{"formula": "yttrium gold tin germanide (Y2Au2SnGe)", "sg": "P3m1, trigonal", "case": "superlattice, 1/1 stacking", "xc": "PET-OMat-S (machine-learned potential)", "volume [Å3/atom]": 23}
{"formula": "ordered In0.5Ga0.5Te", "case": "2D sheet", "xc": "SCAN", "remark": "doubtful", "E_vac − E_CBM [eV]": 4.0}
{"formula": "WSe2", "case": "sheet, two layers, parallel, Se over Se", "xc": "r2SCAN+rVV10", "E_vac − E_CBM [eV]": 3.7}
{"formula": "ZrTiSi2N4O2", "sg": "P1", "case": "1 + 1 superlattice", "xc": "SevenNet-l3i5 (machine-learned potential)", "volume [Å3/atom]": 15}
{"formula": "Ti2AlN", "sg": "P63/mmc", "xc": "r²SCAN", "D_calc [g/cm^3]": 4.335, "average distance from each atom to its closest neighbor [angstrom]": 2.266, "unit cell dimension a [angstrom]": 2.981, "c-axis lattice parameter [angstrom]": 13.62, "average distance between Al and its 12 nearest neighbours [angstrom]": 2.900, "measured": "density = 4.25 g/cm³ (211 MAX phase), a = 2.989, c = 13.614 Å (powder)"}
{"formula": "GaAlSbAs", "sg": "Pc", "case": "2 + 2 superlattice", "xc": "PET-OMAD-S (machine-learned potential)", "E_form [eV atom⁻¹]": -0.2}
{"formula": "IPZn2", "sg": "P3m1, trigonal", "xc": "PET-OMat-S+D3(BJ) (machine-learned potential)", "E_form [eV atom⁻¹]": -0.3}
{"formula": "CNNbZr", "sg": "P4/mmm, tetragonal", "case": "superlattice, 3/3 stacking", "xc": "GGA-PBE", "D(E) averaged from about 0.4 eV below to about 0.4 eV above E_F [states/eV per atom]": 0.387}
{"formula": "ordered LiCl0.5Br0.5", "sg": "Pmc2_1, orthorhombic", "xc": "PBE+D3", "remark": "doubtful: it includes the strain energy of another functional's geometry", "E_form [eV atom⁻¹]": -2.2}
{"formula": "Sb2SeTe2", "case": "2D sheet, bilayer, parallel stacking, Te over Se", "xc": "PBEsol+D3(BJ)", "remark": "doubtful", "E_vac − E_CBM [eV]": 4.8}
{"formula": "cobalt chloride (CoCl2)", "case": "2D sheet, two monolayers in the same orientation, chlorine above chlorine", "xc": "rev-vdW-DF2", "magnetic moment per atom [μB per atom]": 1.0}
{"formula": "GeO2SnSr6", "sg": "P4/mmm, tetragonal", "case": "superlattice, 1/1 stacking", "xc": "GGA-PBEsol", "E_form [eV atom⁻¹]": -1.5}
{"formula": "SnSiGe2", "sg": "P3m1", "xc": "GGA-PBEsol", "D(E) averaged from about 0.4 eV below to about 0.4 eV above E_F [states/eV per atom]": 0.093}
{"formula": "tin silicide (SnSi2)", "sg": "Imma, orthorhombic", "xc": "r²SCAN", "D(E) averaged from about 0.4 eV below to about 0.4 eV above E_F [states/eV per atom]": 0.104}
{"formula": "Ni6FePt", "sg": "Fm-3m", "case": "1 + 1 superlattice", "xc": "PET-OMat-S (machine-learned potential)", "bulk modulus B_0 [GPa]": 185}
{"formula": "ordered Cd0.5Mg0.5O", "sg": "P-4m2, tetragonal", "xc": "GGA-PBEsol", "bulk modulus B_0 [GPa]": 112}